Calculated properties

Compound & Space group & System & Method & Remark & Result & expt. \\
\hline
hexagonal Mg-Ir-Pd-In compound Mg$_4$IrPdIn$_2$ & No. 187 & - & GGA-PBEsol & - & E$_{form}$ -0.36 eV per atom & - \\
hexagonal CsCaCO$_3$F & No. 187 & - & r2SCAN+D4 & without LO-TO splitting & highest-frequency Γ mode without LO–TO splitting 1476 cm⁻¹ & - \\
Pd5AuCu2 & I4/mmm & - & WC & - & N(E) within ~0.2 eV of E$_F$ 0.886 states/eV per atom & - \\
cubic magnesium hafnium carbide (MgHf$_3$C) & No. 221 & - & GGA-PBEsol & - & bulk modulus B$_0$ 139 GPa & - \\
rhombohedral Ra$_2$LaSbO$_6$ & No. 148 & - & SOGGA & - & static dielectric constant κ 25.1 & - \\
orthorhombic tin germanide (Sn$_3$Ge$_5$) & No. 38 & - & GGA-PBEsol & - & N(E) within ~0.2 eV of E$_F$ 0.091 states/eV per atom & - \\
cubic Mn-Co-In compound Mn$_2$CoIn & No. 216 & -1.5% biaxial strain in the (111) plane & HISS & not the ground state & N(E) within ~0.2 eV of E$_F$ 0.430 states/eV per atom; near-E$_F$ spin polarization -59.93 %; maximum local spin moment 4.526 μB & - \\
rhombohedral bismuth lead tin oxide (Bi$_2$PbSnO$_6$) & No. 148 & - & TM & - & CBM effective mass 0.69 m_0 & - \\
orthorhombic La-Y-Cu compound LaYCu$_2$ & No. 38 & - & r2SCAN meta-GGA & - & atomic volume 23.3 A^3/atom & - \\
orthorhombic barium strontium gallium germanide (BaSrGaGe) & No. 38 & - & LDA (VWN) & - & N(E) within ~0.2 eV of E$_F$ 0.605 states/eV per atom; ⟨v$_F$⟩ 2.511 10⁵ m/s & - \\
orthorhombic Ag-Sn compound AgSn$_2$ & No. 58 & - & GGA-PBEsol & - & N(E) within ~0.2 eV of E$_F$ 0.394 states/eV per atom; Drude plasma energy ħω_p averaged over directions 6.768 eV; mean ρ$_0$ × λ over crystal directions 11.79 10⁻¹⁶ Ω m² & - \\
rhombohedral Sc$_2$SiGeS$_6$ & No. 146 & - & MACE-MPA-0+D3(BJ) (machine-learned potential) & - & atomic volume 20.6 A^3/atom & - \\
rock-salt zirconium nitride & No. 225 & -1.5% biaxial strain in the (111) plane & r2SCAN meta-GGA & - & N(E) within ~0.2 eV of E$_F$ 0.315 states/eV per atom; ⟨v$_F$⟩ 10.39 10⁵ m/s; Drude plasma energy ħω_p averaged over directions 8.832 eV; ω$_p$ (basal plane) 8.844 eV; c-axis unscreened plasma energy 8.810 eV; mean ρ$_0$ × λ over crystal directions 6.865 10⁻¹⁶ Ω m² & ZrN (Fm-3m): plasma energy = 8.08 eV (film, Drude-Lorentz fit to a published dielectric function), plasma energy = 7.35 eV (film, 295 K, Drude-Lorentz fit to published optical spectra), plasma energy = 7.66 eV (film, 295 K, Drude-Lorentz fit to published optical spectra) \\
tetragonal Ta-V compound TaV$_2$ & No. 139 & - & r2SCAN+SOC & - & N(E) within ~0.2 eV of E$_F$ 1.389 states/eV per atom; ⟨v$_F$⟩ 3.501 10⁵ m/s & - \\
monoclinic CdZn$_3$Se$_3$Te & No. 8 & - & r2SCANh & - & atomic volume 25.6 A^3/atom & - \\
trigonal Rh-Pt-Al compound RhPt$_2$Al$_2$ & No. 164 & - & LDA (VWN) & - & theoretical band gap E$_g$ 0.00 eV & - \\
trigonal NbV$_2$SiC$_4$ & No. 156 & - & DFT-LDA & doubtful: it includes the strain energy of another functional's geometry & E$_{form}$ 0.12 eV per atom & - \\
trigonal ZnHg$_2$SeTe$_2$ & No. 156 & - & GGA-PBEsol & - & atomic volume 30.4 A^3/atom & - \\
trigonal rhodium silver antimonide (Rh$_3$Ag$_2$Sb) & No. 164 & - & vdW-DF-cx & - & N(E) within ~0.2 eV of E$_F$ 0.902 states/eV per atom & - \\
triclinic Cu-Al compound CuAl$_5$ & No. 2 & - & optB86b-vdW & - & N(E) within ~0.2 eV of E$_F$ 0.347 states/eV per atom & - \\
PdPtSn4 & P4/mmm & - & r2SCAN meta-GGA & - & density 9.442 g/cm^3; average nearest-neighbor distance 2.809 Å; lattice parameter a 4.583 Å; lattice parameter c 6.502 Å; mean bond length between the Pt site and its 8 nearest neighbours 2.810 Å & - \\
tetragonal scandium yttrium nitride (Sc$_4$YN$_5$) & No. 87 & - & PET-OMAD-S (machine-learned potential) & - & atomic volume 11.8 A^3/atom & - \\
tetragonal Ti-Mn-Fe-Ru compound Ti$_6$Mn$_4$FeRu & No. 139 & - & GGA-PBEsol & - & N(E) within ~0.4 eV of E$_F$ 0.888 states/eV per atom; near-E$_F$ spin polarization -29.15 %; VRH shear modulus G 79.16 GPa; isotropic Young's modulus in the Voigt–Reuss–Hill (VRH) scheme 208.8 GPa; maximum phonon frequency at Γ (simulation cell) 328.0 cm⁻¹; maximum local spin moment 0.730 μB & - \\
NiAs-type SnCu & - & -2.4% biaxial strain in the (10-10) plane & TM & doubtful & ΔE vs. the undeformed cell 8.911 meV atom⁻¹ & - \\
trigonal TiCr$_2$SiC$_4$ & No. 156 & - & TPSS & doubtful: the average over energy may be far from the value at the Fermi level itself, and can even change the other way & N(E) within ~0.2 eV of E$_F$ 0.394 states/eV per atom & - \\
IrRuPt2O8 (iridium ruthenium platinum oxide) & Immm & - & r2SCAN meta-GGA & doubtful: the cell and its end members may not have kept one structure & alloy formation enthalpy from the Cmmm parent compounds RuPtO$_4$ and IrPtO$_4$ -18.83 meV atom⁻¹ & - \\
rhombohedral BaCdSe$_2$O$_6$ & No. 148 & on the lattice of BaSrSe2O6 & r2SCAN meta-GGA & without LO-TO splitting & highest-frequency Γ mode without LO–TO splitting 769 cm⁻¹ & - \\
tetragonal strontium copper oxide (SrCu$_2$O$_2$) & No. 141 & +1% uniaxial strain along [001] & r2SCAN meta-GGA & without LO-TO splitting & highest-frequency Γ mode without LO–TO splitting 601 cm⁻¹ & - \\
BeCd2ZnSe4 & R3m & - & r2SCAN meta-GGA & - & harmonic average of the effective mass of holes over crystal directions 0.339 m_0 & - \\
tetragonal Pt$_2$Ni$_2$GeSi & No. 99 & - & r2SCAN meta-GGA & - & atomic volume 13.1 A^3/atom & - \\
tetragonal potassium lithium magnesium telluride (KLiMgTe$_2$) & No. 119 & - & DFT-LDA & - & CBM effective mass 0.20 m_0 & - \\
cubic lithium zirconium iridium silicide (LiZrIrSi) & No. 216 & - & DFT-LDA & - & harmonic average of the effective mass of holes over crystal directions 0.660 m_0 & - \\